Computed values

weberite-type Ag2Te2O7
functional: DFT (PBEsol)
volume: 12.9 Å³/atom

MoNi4 (I4/m), +2% biaxial strain in the (110) plane
functional: PET-OMAD-S (machine-learned potential)
volume: 11.5 Å³/atom
lab value: unstrained MoNi4 (I4/m): volume 11.66 Å³/atom (diffraction)